Calculated properties

L12 LaTl₃ (space group Pm3̄m) / PBE / lattice parameter a 4.900 Å / crystallographic density Dx 10.61 g/cm³ / mean distance to the closest neighbouring atom 3.465 Å; vs measured: a = 4.806 Å (experimental value quoted from Gambino et al. 1968)
Ga₃Ge₂Ni₅ (space group Cmcm) / PBE / lattice parameter a 3.897 Å / cell parameter along the b axis 12.15 Å / cell parameter along the c axis 11.16 Å
ordered Ge₀.₈₇₅Si₀.₁₂₅ (space group P3m1) / PBE / lattice parameter a 4.040 Å / cell parameter along the c axis 13.26 Å / crystallographic density Dx 4.753 g/cm³ / mean distance to the closest neighbouring atom 2.465 Å
CrO₈Tl₂V₃ (space group C2/m) / PBE+U / lattice parameter a 11.06 Å / cell parameter along the b axis 6.409 Å / cell parameter along the c axis 6.406 Å / β (conventional cell) 125.2 degrees
Fe2CoPd (space group Cmmm), +1% biaxial strain in the (010) plane / PBEsol / lattice parameter a 5.583 Å / cell parameter along the b axis 12.74 Å / cell parameter along the c axis 2.728 Å / crystallographic density Dx 9.485 g/cm³ / mean distance to the closest neighbouring atom 2.427 Å / d_min(Fe–first shell) 2.260 Å
PtSe₄Sn (space group P3̄m1) / rVV10 / lattice parameter a 3.883 Å / cell parameter along the c axis 11.13 Å / crystallographic density Dx 7.195 g/cm³ / mean distance to the closest neighbouring atom 2.679 Å / d_min(Pt–first shell) 2.585 Å / maximum first-shell Pt–neighbour separation r_max 2.585 Å
Ba₄InNbO₈ (space group C2/m), pressurized to 3 GPa / r2SCAN / lattice parameter a 13.95 Å / cell parameter along the b axis 4.110 Å / cell parameter along the c axis 8.284 Å / crystallographic density Dx 6.485 g/cm³ / mean distance to the closest neighbouring atom 2.203 Å / d_min(In–first shell) 2.055 Å
ordered Hf₀.₂₅Zr₀.₂₅Ti₀.₅O₂ (space group Pm), +0.75% [010] uniaxial strain / PBEsol / lattice parameter a 6.157 Å / cell parameter along the b axis 3.879 Å / cell parameter along the c axis 9.274 Å / crystallographic density Dx 3.699 g/cm³ / mean distance to the closest neighbouring atom 1.894 Å / d_min(Ti–first shell) 1.787 Å
MnO₄Ti (space group Cmmm) / LDA / lattice parameter a 6.281 Å / cell parameter along the b axis 6.333 Å / cell parameter along the c axis 2.864 Å / crystallographic density Dx 4.863 g/cm³ / mean distance to the closest neighbouring atom 1.876 Å / d_min(O–first shell) 1.865 Å
Cd₃Ta (space group I4/mmm), pressurized to 8 GPa / PBE / lattice parameter a 4.186 Å / cell parameter along the c axis 8.583 Å / crystallographic density Dx 11.44 g/cm³ / mean distance to the closest neighbouring atom 2.960 Å / average distance from the Ta site to its 12 nearest neighbors 2.985 Å
K2InBiI6 (space group Fm-3m), at 4.5 GPa / PBEsol / lattice parameter a 11.59 Å / crystallographic density Dx 4.959 g/cm³ / mean distance to the closest neighbouring atom 3.119 Å / d_min(I–first shell) 2.867 Å / maximum first-shell I–neighbour separation r_max 2.930 Å / volume change -16.95 %
BaPt₅ (space group P6/mmm), biaxially strained by +1% in the (112̄0) plane / PBEsol / lattice parameter a 5.560 Å / cell parameter along the c axis 4.340 Å / crystallographic density Dx 16.07 g/cm³ / mean distance to the closest neighbouring atom 2.773 Å / d_min(Ba–first shell) 3.180 Å / maximum first-shell Ba–neighbour separation r_max 3.527 Å; vs measured: unstrained BaPt5 (CaCu5 type, P6/mmm): a = 5.505, c = 4.337 Å (X-ray powder diffraction), density = 16.21 g/cm³ (X-ray density, X-ray powder diffraction)
CN₂TaV₂ (space group Amm2) / r2SCAN / lattice parameter a 2.728 Å / cell parameter along the b axis 8.550 Å / cell parameter along the c axis 4.918 Å / crystallographic density Dx 9.349 g/cm³ / mean distance to the closest neighbouring atom 2.122 Å / d_min(Ta–first shell) 2.168 Å
Ge2SiN4 (space group I-42d), -2% biaxial strain in the (001) plane / PBEsol / lattice parameter a 6.600 Å / cell parameter along the c axis 6.766 Å / crystallographic density Dx 5.169 g/cm³ / mean distance to the closest neighbouring atom 1.767 Å / d_min(Ge–first shell) 1.837 Å / maximum first-shell Ge–neighbour separation r_max 1.842 Å
S₆SnTa₃ (space group P6₃/mcm), biaxially strained by -3% in the (0001) plane / PBE / lattice parameter a 5.632 Å / cell parameter along the c axis 14.93 Å / crystallographic density Dx 6.915 g/cm³ / mean distance to the closest neighbouring atom 2.502 Å / d_min(Ta–first shell) 2.461 Å / maximum first-shell Ta–neighbour separation r_max 2.478 Å
hcp zinc, pressurized to 5 GPa / r2SCAN / lattice parameter a 2.569 Å / cell parameter along the c axis 4.822 Å / crystallographic density Dx 7.879 g/cm³ / mean distance to the closest neighbouring atom 2.569 Å / d_min(Zn–first shell) 2.569 Å / maximum first-shell Zn–neighbour separation r_max 2.569 Å; vs measured: Zn (P63/mmc) at ambient pressure: density = 7.133 g/cm³ (at STP); Zn (hex, P63/mmc) at ambient pressure: a = 2.66 Å